Computed values

## B2 silver(I) fluoride
r2SCAN results
atomic volume: 13 Å^3/atom
observed: AgF (Fm-3m): volume 14.89 Å³/atom (diffraction)

## Pb3Sn (P-4m2)
r2SCAN+rVV10 results
atomic volume: 39 Å^3/atom

## ordered Mg0.75Hg0.25O (Pm-3m)
r2SCAN+rVV10 results
atomic volume: 11 Å^3/atom

## IrSbSm (Pnma)
r2SCAN results
atomic volume: 22 Å^3/atom

## NaBeAs (P63/mmc)
r2SCAN+rVV10 results
atomic volume: 18 Å^3/atom
observed: volume 18.85 Å³/atom (diffraction)

## BaAl2Sb2O7 (R32)
r2SCAN results
atomic volume: 17 Å^3/atom

## C3O2Zr8 (R-3m)
r2SCAN results
atomic volume: 15 Å^3/atom

## CsCuMgS2 (I-4m2)
r2SCAN results
atomic volume: 24 Å^3/atom

## Hg2MgSe3 (Imm2)
r2SCAN+rVV10 results
atomic volume: 28 Å^3/atom

## MgMnSe2 (P-4m2)
r2SCAN results
atomic volume: 26 Å^3/atom

## Na2MgTl (F-43m)
r2SCAN results
atomic volume: 25 Å^3/atom

## In2Ge2O7 (indium germanate) (P21), NSP calculation
r2SCAN results
atomic volume: 13 Å^3/atom
observed: In2Ge2O7 (C2/m): volume 12.73 Å³/atom (300 K, diffraction)